Simulation summary

K2Tl2IrO6 [C2/m] by r²SCAN => V/N 16.2 Å³ per atom
C6H6CdINO3 [P-1] by r2SCAN+rVV10 => V/N 12.6 Å³ per atom [experiment: volume 13.09 Å³/atom (296 K, diffraction)]
Rb2PuBr6 [Fm-3m] by r2SCAN+rVV10 => V/N 34.8 Å³ per atom
Pt4Au2Si7 [C2/m] by r²SCAN => V/N 16.5 Å³ per atom
C6H4CuN5 [P-1] by r2SCAN+rVV10 => V/N 10.0 Å³ per atom [experiment: volume 10.60 Å³/atom (293 K, diffraction)]
Cs4Tl3AgBr8 [R-3m] by r2SCAN+rVV10 => V/N 39.0 Å³ per atom
Ba4Te3Se [Cmmm] by r2SCAN+rVV10 => V/N 41.4 Å³ per atom
Sr2CuAgAs2 [P-6m2] by r²SCAN => V/N 23.7 Å³ per atom
TaRu2Zn [Fm-3m] by r²SCAN => V/N 14.5 Å³ per atom
Nb5Al [Cmmm] by r²SCAN => V/N 17.6 Å³ per atom
KAuI2 [R-3m] by r2SCAN+rVV10 => V/N 51.4 Å³ per atom
Ca2NiSn6 [Amm2] by r²SCAN => V/N 26.1 Å³ per atom
Rb2UNbO6 [Fm-3m] by r2SCAN+U => V/N 14.7 Å³ per atom
Ta2Ni7 [C2/m] by r²SCAN => V/N 11.8 Å³ per atom
Y3Co4Si4 [I-43m] by r²SCAN => V/N 16.2 Å³ per atom
Cs3LaSm2S6 [C2/m] by r2SCAN+rVV10 => V/N 30.7 Å³ per atom
Sc5MgPd6 [Immm] by r²SCAN => V/N 17.6 Å³ per atom
ordered Ba0.5Ca0.5Te [P63/mmc] by r2SCAN+rVV10 => V/N 37.1 Å³ per atom
C20H19Br [Pc] by r2SCAN+rVV10 => V/N 9.3 Å³ per atom
BaMg9Ag3 [C2/m] by r²SCAN => V/N 22.9 Å³ per atom
MgGaAlGe [R3m] by r²SCAN => V/N 20.5 Å³ per atom
IrH7F12 [C2/m] by r2SCAN+rVV10 => V/N 9.8 Å³ per atom
PrGeSi [Imma] by r²SCAN => V/N 22.3 Å³ per atom
Cu3Au4Al2 [C2/m] by r²SCAN => V/N 14.9 Å³ per atom
WCo8 [I4/mmm] by r²SCAN => V/N 11.3 Å³ per atom
C20H14Cl6Hg3N4 [P-1] by r2SCAN+rVV10 => V/N 13.2 Å³ per atom [experiment: volume 13.84 Å³/atom (293 K, diffraction)]
Zn5Ga6 [C2/m] by r²SCAN => V/N 17.4 Å³ per atom
TbFe2Si2 [I4/mmm] by r²SCAN => V/N 15.7 Å³ per atom
LaYZn2Ge2 [P63/mmc] by r²SCAN => V/N 21.6 Å³ per atom
Tl2PaI4Br2 [C2/m] by r2SCAN+rVV10 => V/N 39.8 Å³ per atom
Hf2ZrGaN [Cmcm] by r²SCAN => V/N 16.6 Å³ per atom
TiVC2 [P63/mmc] by r²SCAN => V/N 9.5 Å³ per atom